First-principles data

At the DFT-LDA level, AsGa₂P in P3m1 shows an atomic volume of 20.8 Å^3/atom. According to GGA-PBE, Ni12LiAl3 in P4/mmm has an atomic volume of 11.2 Å^3/atom. At the PET-MAD-S 1.6 (machine-learned potential) level, platinum nickel silicide (PtNi₃Si₄) in Pm (+1.5% equibiaxial strain in (001)) shows an atomic volume of 12.9 Å^3/atom. In experiments on InN (P63mc), the volume is 15.39 Å³/atom (diffraction). At the GGA-PBEsol level, zinc blende InN shows an atomic volume of 15.5 Å^3/atom. At the WC level, the Ag-Al compound AgAl₃ in Pm3̄m shows an atomic volume of 16.6 Å^3/atom. When AsB (F-43m) is measured, the volume is 13.63 Å³/atom (diffraction). At the GGA-PBEsol level, c-AsB shows an atomic volume of 13.6 Å^3/atom. According to GGA-PBE, palladium cadmium phosphide (Pd₃Cd₃P₂) in Pm has an atomic volume of 18.6 Å^3/atom. At the PET-OMat-S (machine-learned potential) level, the Mo-Ni compound Mo₅Ni in Cmmm (external pressure of 7.5 GPa) shows an atomic volume of 14.6 Å^3/atom. At the WC level, zirconium chromium nitride (ZrCrN₂) in P3̄m1 (remark: not the ground state) shows an atomic volume of 10.5 Å^3/atom. According to r²SCAN, lead titanium zirconium oxide (Pb₂TiZrO₆) in P4/mmm has an atomic volume of 13.3 Å^3/atom. According to PET-MAD-S 1.6 (machine-learned potential), cadmium zinc oxide (CdZn₂O₃) in Imm2 (-0.75% equibiaxial strain in (001)) has an atomic volume of 13.0 Å^3/atom. At the RPBE level, FeCo2PtNi4 in P-4m2 shows an atomic volume of 12.0 Å^3/atom. According to GGA-PBE, TiMoN2 in P-6 (-1% uniaxial strain along [11-20]) has an atomic volume of 10.5 Å^3/atom. At the DFT-LDA level, B2NP in P-6m2 shows an atomic volume of 11.8 Å^3/atom. Experimentally, GeN2Zn (Pna21) has a volume of 11.40 Å³/atom (diffraction). According to GGA-PBEsol, orthorhombic GeN₂Zn in Pna2₁ has an atomic volume of 11.3 Å^3/atom. According to PET-OMat-S (machine-learned potential), the Ag-In-Bi compound AgIn₂Bi in P4/mmm has an atomic volume of 26.4 Å^3/atom. According to PET-MAD-S 1.6 (machine-learned potential), tantalum tungsten chromium carbide (TaWCrC) in P3̄m1 (+2.4% uniaxial strain parallel to [0001]) has an atomic volume of 13.2 Å^3/atom. According to MACE-MPA-0 (machine-learned potential), Ge₂Si₇Sn₇ in P3m1 has an atomic volume of 26.9 Å^3/atom. At the vdW-DF-C09 level, tungsten molybdenum oxide (WMoO₆) in Amm2 (-1.5% equibiaxial strain in (001)) shows an atomic volume of 12.0 Å^3/atom. In experiments on CuAl (C2/m), the volume is 14.03 Å³/atom (diffraction). At the PET-OMAD-S (machine-learned potential) level, the Cu-Al compound CuAl in Pm3̄m shows an atomic volume of 12.9 Å^3/atom. According to SevenNet-l3i5 (machine-learned potential), BaSnHf2O6 in P4/mmm has an atomic volume of 14.5 Å^3/atom. Measurements on unstrained PbSnO3 (Fd-3m) find a volume of 15.39 Å³/atom (diffraction). At the GGA-PBE level, PbSnO3 in Amm2 (+0.75% biaxial strain in the (010) plane) shows an atomic volume of 14.4 Å^3/atom. Experimentally, unstrained GaS (P63/mmc) has a volume of 21.57 Å³/atom (diffraction). According to r2SCAN+D3(BJ), beta-GaS (-1.5% equibiaxial strain in (0001)) has an atomic volume of 21.1 Å^3/atom. At the GGA-PBEsol level, the Ag-Au-In compound AgAu₆In₅ in P3m1 shows an atomic volume of 20.0 Å^3/atom.